{"compound": "SnSiS", "space_group": "P4/nmm, No. 129", "system": "at p = 6 GPa", "method": "rSCAN", "density of states within about 0.2 eV of the Fermi energy [states/eV per atom]": 0.200}
{"compound": "LuNi3Al2", "space_group": "P6/mmm, No. 191", "method": "DFT-PBE", "net spin moment [μB/atom]": 0.00}
{"compound": "γ-titanium monohydride", "space_group": "P42/mmc, No. 131", "system": "biaxial ε∥ = +2.4%, (001) plane", "method": "MACE-MPA-0 (machine-learned potential)", "remark": "without LO-TO splitting", "highest optical phonon frequency at Γ [cm⁻¹]": 1411}
{"compound": "GaAl3N4", "space_group": "P3m1, No. 156", "method": "PW91", "effective mass of electrons [mₑ]": 0.27}
{"compound": "Ni4Sn3Si", "space_group": "Pm, No. 6", "method": "MACE-MPA-0 (machine-learned potential)", "bulk modulus B0 [GPa]": 98}
{"compound": "CsI", "space_group": "Fm-3m", "experimental value": "CsI (Pm-3m): volume 47.62 Å³/atom (diffraction)", "method": "PET-OMAD-S (machine-learned potential)", "volume per atom [Å³ per atom]": 55.5}
{"compound": "VCrB7C", "space_group": "Pm, No. 6", "system": "biaxial ε∥ = +1.5%, (001) plane", "method": "WC", "density of states within about 0.2 eV of the Fermi energy [states/eV per atom]": 0.142, "ΔE vs. the undeformed cell [meV atom⁻¹]": 6.694, "mean in-plane stress (negative in compression) [GPa]": 8.979}
{"compound": "WV2", "space_group": "Fd-3m, No. 227", "method": "DFT-PBE", "lowest q = 0 optical phonon frequency ν_opt (minus sign if imaginary) [cm⁻¹]": 144.7}
{"compound": "SnSi3O8", "space_group": "P3m1, No. 156", "method": "DFT-PBEsol", "computed smallest direct gap [eV]": 2.803}
{"compound": "YInN2", "space_group": "P21/m", "system": "+3% biaxial strain in the (010) plane", "method": "SevenNet-0+D3(BJ) (machine-learned potential)", "ΔE vs. the undeformed cell [meV atom⁻¹]": 20.02, "mean in-plane stress (negative in compression) [GPa]": 7.492}
{"compound": "SbI3", "system": "sheet", "method": "DFT-PBEsol", "effective mass of electrons [mₑ]": 0.48}
{"compound": "CdZnSSe", "space_group": "P3m1, No. 156", "system": "-1.6% [0001] uniaxial strain", "method": "Stillinger-Weber (force field)", "ΔE vs. the undeformed cell [meV atom⁻¹]": 1.972, "uniaxial stress (tension positive) [GPa]": -1.710}
{"compound": "tetragonal barium titanium oxide", "space_group": "P4mm, No. 99", "experimental value": "smallest direct gap 3.05 eV (298 K, optical absorption)", "method": "B3LYP", "computed smallest direct gap [eV]": 4.083}
{"compound": "SiC3", "space_group": "Imm2, No. 44", "method": "DFT-PBEsol", "volume per atom [Å³ per atom]": 8.1}
{"compound": "MoTiN2", "space_group": "P4/mmm", "method": "MACE-MPA-0 (machine-learned potential)", "bulk modulus B0 [GPa]": 280}
{"compound": "wurtzite magnesium telluride", "space_group": "P63mc, No. 186", "system": "biaxial ε∥ = +0.8%, (11-20) plane", "method": "DFT-PBE", "out-of-plane strain normal to (11-20) [%]": -0.765}
{"compound": "ZrSi7C4Ge4", "space_group": "P3m1, No. 156", "method": "rev-vdW-DF2", "heat of formation [eV atom⁻¹]": 0.12}
{"compound": "SnO2 (stannic oxide)", "space_group": "Fd-3m, No. 227", "experimental value": "SnO2 (P42/mnm): volume 11.92 Å³/atom (diffraction)", "method": "DFT-PBEsol", "volume per atom [Å³ per atom]": 28.8}
{"compound": "KLaSiS4", "space_group": "P21/m, No. 11", "system": "+2.4% biaxial strain in (001), no Poisson relaxation", "method": "PET-OMat-S (machine-learned potential)", "ΔE vs. the undeformed cell [meV atom⁻¹]": 5.717, "mean in-plane stress (negative in compression) [GPa]": 1.335}
{"compound": "NaLiMg2F6", "space_group": "Amm2, No. 38", "system": "biaxial ε∥ = +1%, (100) plane", "method": "PBEsol+D3", "computed band gap [eV]": 6.74}
{"compound": "Cr3P", "space_group": "I-4, No. 82", "system": "biaxial ε∥ = +1%, (001) plane", "method": "DFT-PBE", "remark": "doubtful", "out-of-plane strain normal to (001) [%]": -0.816}
{"compound": "L12 Au3Cu", "system": "+2% axial strain along [001] at fixed cross-section", "method": "DFT-r2SCAN", "average band velocity magnitude at EF [10⁵ m/s]": 9.094, "ΔE vs. the undeformed cell [meV atom⁻¹]": 3.315, "uniaxial stress (tension positive) [GPa]": 3.467}
{"compound": "InGaAlP3", "space_group": "P3m1, No. 156", "method": "LAK", "computed smallest direct gap [eV]": 1.843}
{"compound": "Na3SbS4 (sodium tetrathioantimonate)", "space_group": "I-43m, No. 217", "experimental value": "Na3SbS4 (P-421c): volume 23.39 Å³/atom (diffraction)", "method": "PBE+D3(BJ)", "volume per atom [Å³ per atom]": 22.2}
{"compound": "Ti2ZrMoGe4", "space_group": "C2/m, No. 12", "method": "DFT-r2SCAN", "computed band gap [eV]": 0.00}
{"compound": "MnP-type VAs", "space_group": "Pnma", "system": "+1% biaxial strain in the (010) plane", "method": "DFT (LDA)", "density of states within about 0.2 eV of the Fermi energy [states/eV per atom]": 0.637}
{"compound": "Sn2SSe", "space_group": "R-3m", "method": "DFT-PBEsol", "heat of formation [eV atom⁻¹]": -0.45}
{"compound": "Si6GeSn5", "space_group": "Cm, No. 8", "method": "PBE+D3(BJ)", "volume per atom [Å³ per atom]": 27.9}
{"compound": "CoNi2Si6", "space_group": "I4/mmm, No. 139", "method": "SCAN", "remark": "doubtful: it includes the strain energy of another functional's geometry", "heat of formation [eV atom⁻¹]": -0.41}
{"compound": "W2Mo2S7Se", "space_group": "Cm, No. 8", "method": "rev-vdW-DF2", "computed smallest direct gap [eV]": 1.453}
{"compound": "TiTaMo2", "space_group": "Imm2, No. 44", "method": "SevenNet-0 (machine-learned potential)", "lowest q = 0 optical phonon frequency ν_opt (minus sign if imaginary) [cm⁻¹]": 99.98}
{"compound": "ZrTiSnSe6", "system": "sheet", "method": "r²SCAN+rVV10", "computed smallest direct gap [eV]": 0.735}